Simulation summary

crystal, symmetry, case, functional, remark, result, experiment
hexagonal CrGa2, "P6/mmm, no. 191", -, GGA-PBEsol, -, DOS near E_F (about ±0.2 eV) 0.571 states/eV per atom; average Fermi velocity 3.839 10⁵ m/s; near-E_F spin polarization 36.48 %; elastic stiffness coefficient c11 116.2 GPa; elastic stiffness coefficient c12 126.5 GPa; elastic stiffness coefficient c13 43.55 GPa, -
orthorhombic Nb3Al5, "Pmmm, no. 47", -, GGA-PBEsol, without LO-TO splitting, highest optical phonon frequency at Γ 363 cm^-1, -
tetragonal NaLiS, "P42/mmc, no. 131", -, LDA, -, average electron effective mass 0.31 m₀, -
EuZnSi, P63/mmc, -, HSE06, -, volume 23.2 A^3/atom, volume 23.02 Å³/atom (diffraction)
orthorhombic SrLaSi2, "Cmcm, no. 63", -, LDA, doubtful: it includes the strain energy of another functional's geometry, ΔE_f -0.64 eV/atom, -
trigonal Y2C (diyttrium carbide), "P-3m1, no. 164", -, r²SCAN, -, "DOS near E_F (about ±0.2 eV) 0.861 states/eV per atom; average Fermi velocity 2.320 10⁵ m/s; ħω_p (directional average) 2.588 eV; bare in-plane plasma frequency ω_p,ab 2.835 eV; unscreened plasma frequency along c 2.006 eV; ⟨ρλ⟩ (orientational average) 19.31 10⁻¹⁶ Ω m²", -
monoclinic CuNiO2, "C2/m, no. 12", -, PBEsol+SOC, -, net magnetic moment μ 0.24 Bohr magnetons per atom, -
rhombohedral Cd4Zn3S5Te2, "R3m, no. 160", "(0001) in-plane biaxial strain of +1%, no out-of-plane cell relaxation", r²SCAN, without LO-TO splitting, highest optical phonon frequency at Γ 321 cm^-1, -
rhombohedral LiICl2, "R-3m, no. 166", -, GGA-PBEsol, doubtful: it relaxed to a cell whose proportions differ from the given one's by over 8%, min. optical phonon freq. at Γ (imag. as negative) -143.4 cm^-1; ⟨ε_∞⟩ 2.969; static refractive index n(0) averaged over directions 1.723; optical birefringence (extraordinary minus ordinary) 0.499, -
tetragonal K2CaMgP2, "P-4m2, no. 115", -, LDA, doubtful: it includes the strain energy of another functional's geometry, ΔE_f -0.76 eV/atom, -
monoclinic Ag3InGa2Te6, "C2, no. 5", -, GGA-PBEsol, -, volume 30.9 A^3/atom, -
CuAu-ordered copper aluminum disulfide, -, -, r²SCAN, -, volume 18.3 A^3/atom, CuAlS2 (I-42d): volume 18.57 Å³/atom (diffraction)